{"formula": "(10-10) PdZn5 surface", "sg": "P-62m", "case": "16.3-Å-thick slab", "xc": "MS-PBEl", "remark": "doubtful: it includes the strain energy of another functional's geometry", "specific surface energy [J/m²]": 0.91}
{"formula": "Zn2SnSe4", "sg": "I-42m", "xc": "HSE06", "calculated largest gap near EF [eV]": 2.057, "calculated gap between the highest occupied and lowest unoccupied levels [eV]": 2.057}
{"formula": "(100) barium thioaluminate surface", "sg": "P4/nbm", "case": "11.5-Å-thick slab", "xc": "r2SCAN+SOC", "calculated min. direct gap [eV]": 3.904, "experiment": "bulk BaAl2S4 (cubic, Pa-3): band gap = 4.1 eV"}
{"formula": "YbCoIn5", "sg": "P4/mmm", "case": "neutral Yb vacancy, 28-atom cell", "xc": "PBEsol", "remark": "doubtful: the average over energy may be far from the value at the Fermi level itself, and can even change the other way", "DOS within ~0.4 eV of EF [states/eV per atom]": 1.238}
{"formula": "RuCo2Ni", "sg": "P-6m2", "case": "(11-20) surface, 7.7 Å film", "xc": "r2SCAN", "net spin moment [μB/atom]": 1.40}
{"formula": "(110) Fr5Br2I3 surface", "sg": "C2/m", "case": "20.3-Å-thick slab", "xc": "HSE06", "electron affinity [eV]": 1.57}
{"formula": "InGaN2", "sg": "Cc", "xc": "LDA", "calculated largest gap near EF [eV]": 0.615, "calculated gap between the highest occupied and lowest unoccupied levels [eV]": 0.615, "experiment": "In0.5Ga0.5N (alloy, wurtzite, P63mc): band gap = 1.75 eV (film, 295 K, optical absorption)"}
{"formula": "nickel disilicide", "sg": "I4/mmm", "case": "Al_Ni, -0.75% biaxial strain in the (001) plane, 1/8 doping", "xc": "PBEsol", "DOS within ~0.4 eV of EF [states/eV per atom]": 0.309}
{"formula": "full-Heusler MnCo2Sn", "case": "Ag_Sn, on 1 of 8 sublattice sites", "xc": "PBEsol", "DOS within ~0.4 eV of EF [states/eV per atom]": 0.611, "DOS spin polarization near EF [%]": 32.40, "total spin moment ms of the cell [Bohr magnetons]": 38.15, "largest on-site spin moment [Bohr magnetons]": 3.091}
{"formula": "(010) Ti3InN surface", "sg": "C2/m", "case": "6.2-Å-thick slab", "xc": "HSE06", "remark": "doubtful: it includes the strain energy of another functional's geometry", "specific surface energy [J/m²]": 1.74}
{"formula": "Cs2HgF4", "sg": "I4/mmm", "xc": "HSE06", "calculated largest gap near EF [eV]": 3.801, "calculated gap between the highest occupied and lowest unoccupied levels [eV]": 3.801}
{"formula": "Y7AuO12", "sg": "C2/c", "case": "far configuration", "xc": "GAM", "remark": "doubtful: it includes the strain energy of another functional's geometry", "pair binding energy (negative = bound) [eV]": 0.007}
{"formula": "BaCaPt2Ga2", "sg": "P-3m1", "case": "Hf_Ca, on 1 of 4 sublattice sites", "xc": "PBEsol", "DOS within ~0.4 eV of EF [states/eV per atom]": 0.616}
{"formula": "(11-20) barium nitride hydride surface", "sg": "P-3m1", "case": "3.9-Å-thick slab", "xc": "WC", "E_vac − E_VBM [eV]": 1.81}
{"formula": "LaCuSe2", "sg": "P21/c", "case": "P_Se (3-fold site), on 1 of 16 sublattice sites", "xc": "HSE06", "remark": "doubtful", "total spin moment ms of the cell [Bohr magnetons]": 1}
{"formula": "Ba2ZrTiO6", "sg": "Fm-3m", "case": "Ga_Ti, on 1 of 4 sublattice sites", "xc": "BEEF-vdW", "remark": "doubtful", "total spin moment ms of the cell [Bohr magnetons]": 0.002, "largest on-site spin moment [Bohr magnetons]": 0.000}
{"formula": "(100) CeIrGe3 surface", "sg": "I4mm", "case": "4.4-Å-thick slab", "xc": "PBEsol", "remark": "doubtful", "net spin moment [μB/atom]": 0.07}
{"formula": "Mg4IrRhGe2", "sg": "P-6m2", "case": "(11-20) surface, 6.4 Å film", "xc": "r2SCAN", "workfunction [eV]": 4.10}
{"formula": "PbSnS2", "sg": "R-3m", "xc": "B3LYP", "calculated largest gap near EF [eV]": 0.782, "calculated gap between the highest occupied and lowest unoccupied levels [eV]": 0.782, "experiment": "PbSnS2 (Pnma): optical gap = 1.05 eV"}
{"formula": "Nb3C", "sg": "Pmmn", "xc": "SCAN", "remark": "doubtful: it includes the strain energy of another functional's geometry", "ΔHf [eV/atom]": -0.38}
{"formula": "Mo2SSe3", "sg": "Pmn21", "xc": "rev-vdW-DF2", "calculated band-gap energy [eV]": 0.82}
{"formula": "V6IrAl", "sg": "Pm-3", "case": "Ru_Ir, on 1 of 4 sublattice sites", "xc": "PET-OMat-S (machine-learned potential)", "energy of substitution [eV]": 0.98}
{"formula": "Hf3TiBi2P2", "sg": "P3m1", "xc": "r2SCAN", "a-axis lattice constant [angstrom]": 3.798, "unit-cell parameter c [angstrom]": 13.22, "D_calc [g/cm3]": 10.69, "average nearest-neighbor distance [angstrom]": 2.641, "minimum distance between any two atoms [angstrom]": 2.485}
{"formula": "NiF3", "sg": "R-3", "case": "(11-20) surface, 9.6 Å film", "xc": "HSE06", "largest on-site spin moment [Bohr magnetons]": 0.947}
{"formula": "wolframite indium tantalate", "xc": "HSEsol", "calculated largest gap near EF [eV]": 5.380, "calculated gap between the highest occupied and lowest unoccupied levels [eV]": 5.380}
{"formula": "RbLi2AcBi2", "sg": "P-3m1", "xc": "PBEsol", "harmonic mean of the directional hole effective masses [m_e]": 0.180, "G_VRH [GPa]": 17.77, "modulus of elasticity (Hill average) [GPa]": 42.37, "C11 [GPa]": 60.09, "C12 [GPa]": 5.66}
{"formula": "(010) Ti2Pt3 surface", "sg": "Cmcm", "case": "4.7-Å-thick slab", "xc": "PBEsol", "specific surface energy [J/m²]": 1.74}
{"formula": "(100) Nb5In2 surface", "sg": "C2/m", "case": "5.0-Å-thick slab", "xc": "r2SCAN", "remark": "doubtful", "DOS within ~0.2 eV of EF [states/eV per atom]": 1.143}
{"formula": "PdIn", "sg": "Pm-3m", "case": "Sb substituting for In, 1 in 16", "xc": "r2SCAN+rVV10", "remark": "doubtful", "energy of substitution [eV]": 0.94}
{"formula": "HfZrNb2N4", "sg": "C2/m", "case": "F_N (next to 2 Hf, 3 Nb and 1 Zr), dopant: F, 12.5%", "xc": "r2SCAN", "remark": "doubtful", "a-axis lattice constant [angstrom]": 10.58}
{"formula": "Hf6InPb", "sg": "P-6m2", "xc": "TM", "calculated band-gap energy [eV]": 0.00}
{"formula": "FeCu4SeS3", "sg": "Cm", "xc": "PBEsol+DMFT", "largest long-lived d-shell local moment in the paramagnetic state [Bohr magnetons]": 2.823, "largest instantaneous d-shell magnetic moment [Bohr magnetons]": 3.020}